Simulation summary

crystal	symmetry	functional	remark	result	experimental value
Hf2 O12 P2 S1	Cc, No. 9	DFT (r2SCAN)	-	elastic tensor component C46 -13.6 GPa	-
Ca1 Ir1 La2 Sr1	P4/mmm, No. 123	DFT (r2SCAN)	-	plasma frequency 2.53 eV; rms band velocity at the Fermi level 3.91 ×10⁵ m/s; resistivity–mean free path product (ρλ) 31.9 ×10⁻¹⁶ Ω m²; ωp,min 2.15 eV; maximum Drude plasma frequency 2.70 eV; ρ0λ along the best axis 28.4 ×10⁻¹⁶ Ω m²	-
ordered Ta0.5Nb0.5IrGe	Pm, No. 6	DFT (r2SCAN)	-	electron effective mass 0.30 mₑ	-
Al1 Ga2 Pt4 Y1	R-3m, No. 166	DFT (r2SCAN)	-	number of 4p electrons per gallium atom in filled states 2.3; occupied Ga 4p band centre relative to EF -3.98 eV; number of 3p electrons per aluminum atom in filled states 2.1; occupied Al 3p band centre relative to EF -5.31 eV	-
Er2Ni2Al	Immm	DFT (r2SCAN)	-	CIELAB lightness L* 79; a* (CIELAB colour) 0.00; b* 2; colour coordinate C* (CIELAB) 2	-
Ca1 F6 In1 V1	P312, No. 149	r2SCAN+U	-	V/N 17.7 Å³ per atom	-
Cs2AgBiCl6 double perovskite	Fm-3m	r2SCAN+rVV10	-	elastic tensor component C11 54.2 GPa; elastic tensor component C12 20.2 GPa; elastic tensor component C44 9.2 GPa	C11 = 42.8 GPa (single crystal, 293 K, Brillouin light scattering), C12 = 21.2 GPa (single crystal, 293 K, Brillouin light scattering), C44 = 8.55 GPa (single crystal, 293 K, Brillouin light scattering)
Cs3 F2 O3 P1	Fmm2, No. 42	DFT (r2SCAN)	-	mh* along a 3.2 mₑ; hole mass along the b-axis 34 mₑ	-
Cu3 Mn1	I4/mmm, No. 139	DFT (r2SCAN)	-	resistivity–mean free path product along the worst axis 41.3 ×10⁻¹⁶ Ω m²	-
Ba1 Mn1 O4 Rb1	Pnma, No. 62	r2SCAN+U	-	abs(CQ) for Ba 60.4 MHz; highest nuclear quadrupole resonance frequency of barium 32.2 MHz; principal component of the electric field gradient at the manganese site 0.54 ×10²¹ V/m²; ηQ(Mn) 0.69; abs(CQ) for Mn 4.28 MHz; highest nuclear quadrupole resonance frequency of manganese 1.19 MHz	-
Bi1 S4 Y5	C2/m, No. 12	DFT (r2SCAN)	-	spectral width of the hyperbolic regime 0.00 eV; mean imaginary dielectric constant ε₂ due to interband transitions at wavelengths of 800 to 2500 nm 23	-
Ag3 Ga8 Mg3	Immm, No. 71	DFT (r2SCAN)	-	number of 4d electrons per silver atom in filled states 9.8; occupied Ag 4d band centre relative to EF -5.65 eV; number of 4s electrons per gallium atom in filled states 1.2; occupied Ga 4s band centre relative to EF -6.77 eV; number of 4p electrons per gallium atom in filled states 2.5; occupied Ga 4p band centre relative to EF -3.70 eV	-
Hf1 La2 N5 V1	Cmc21, No. 36	DFT (r2SCAN)	-	mean Bader atomic volume of lanthanum 18.5 Å3; mean Bader atomic volume of hafnium 11.0 Å3; mean Bader atomic volume of vanadium 7.8 Å3; mean Bader atomic volume of nitrogen 14.7 Å3	-
Bi1 Ga1 O3	P4mm, No. 99	r2SCAN + spin-orbit coupling	-	valence-band spin splitting 15 meV; valence-band linear Rashba/Dresselhaus spin-splitting coefficient 0.32 eV Å; spin-splitting energy ΔE (CB) 0.00 meV; spin-splitting strength α in the conduction band 0.15 eV Å	-
Ag2 Ba1 Mg10	Fmmm, No. 69	DFT (r2SCAN)	-	DOS at EF 0.57 per eV per atom	-
Ni5 Si3 Sr1	Cmcm, No. 63	DFT (r2SCAN)	-	400–700 nm absorption cross section per volume of a sphere in water in the small-particle limit 22 μm²/μm³; 700–1350 nm absorption cross section per volume of a sphere in water in the small-particle limit 5.1 μm²/μm³	-
Ag5 Al3	P-1, No. 2	DFT (r2SCAN)	-	DOS at EF 0.25 per eV per atom	-
C3H4F3NO	P21/c, No. 14	r2SCAN + spin-orbit coupling	-	valence-band spin splitting 0.00 meV; valence-band linear Rashba/Dresselhaus spin-splitting coefficient 0.00 eV Å; spin-splitting energy ΔE (CB) 0.00 meV; spin-splitting strength α in the conduction band 0.00 eV Å	-
Ba2Pt4AgGe3	P-4m2	DFT (r2SCAN)	-	spectral width of the hyperbolic regime 0.00 eV; mean imaginary dielectric constant ε₂ due to interband transitions at wavelengths of 800 to 2500 nm 30	-
HgCdS2	Pmn21	hybrid DFT (HSE06)	-	calculated smallest direct gap 1.24 eV; calculated energy gap including spin-orbit interaction 1.23 eV; calculated Eg^dir (with SOC) 1.23 eV	-
F5 Mn1 Y1	C2/c, No. 15	r2SCAN+U	-	incompressibility 88 GPa	-
Rb2AgCuBr4Cl2	I4/mmm	r2SCAN+U+rVV10	-	DOS at EF 0.17 per eV per atom	-
HgIn2S4	Fd-3m	DFT (r2SCAN)	-	number of 5d electrons per mercury atom in filled states 9.9; Hg 5d-band center vs. VBM (occupied states) -6.05 eV; number of 5s electrons per indium atom in filled states 0.9; In 5s-band center vs. VBM (occupied states) -5.69 eV; number of 5p electrons per indium atom in filled states 1.5; number of 3p electrons per sulfur atom in filled states 4.8	-
cadmium tellurate	P2/c, No. 13	DFT (r2SCAN)	-	electron DOS effective mass 0.27 mₑ; effective density of states in the conduction band at 300 K 3.4e+18 cm^-3; splitting between the lowest and second-lowest conduction bands 3.20 eV; hole eff. mass 2.2 mₑ; effective hole mass for density of states calculations 2.0 mₑ; effective density of states in the valence band at 300 K 7.3e+19 cm^-3	-
ordered Hf0.5Ti0.5Se2	P2/m, No. 10	r2SCAN + spin-orbit coupling	-	Eg (r2SCAN+SOC) 0.00 eV	-
La2Ta2O5Se2	I4/mmm	DFT (r2SCAN)	-	shear modulus 54.1 GPa; elastic modulus (E) 138 GPa; Poisson's ratio ν 0.28; ρ 7.44 g cm⁻³; modulus of hydrostatic compression 96.6 GPa; universal anisotropy 1.0	-
Ba4 Fe1 O8 Ta1	Cmmm, No. 65	r2SCAN+U	-	dE_g/dP 0.3 meV/GPa; calculated slope of Eg versus the natural logarithm of volume -0.04 eV; calculated dE_g^dir/d ln V -0.17 eV; d ln M/d ln V 0.03; modulus of hydrostatic compression 111 GPa	-
ScHf6Zr	Amm2	DFT (r2SCAN)	-	Im ε_inter at ħω = 3 eV 19; Im ε_inter at ħω = 5 eV 6.4	-
Ag1 Ba1 Cu1 Se2	Cmme, No. 67	r2SCAN+rVV10	elastically unstable	elastic tensor component C44 28.3 GPa; elastic tensor component C55 27.2 GPa; elastic tensor component C66 -10.8 GPa	-
iron monostannide	Pmma, No. 51	r2SCAN + spin-orbit coupling	-	total spin magnetisation (μ₀M_spin) 0.80 T	-
C36H24N6O8S4Zn2	P-1	r2SCAN+rVV10	-	electron effective mass 8.30 mₑ	-
Ra1 S2 Se1	P-421m, No. 113	r2SCAN+rVV10	-	number of 4p electrons per selenium atom in filled states 4.1; number of 3p electrons per sulfur atom in filled states 4.8; S 3p-band center vs. VBM (occupied states) -2.36 eV	-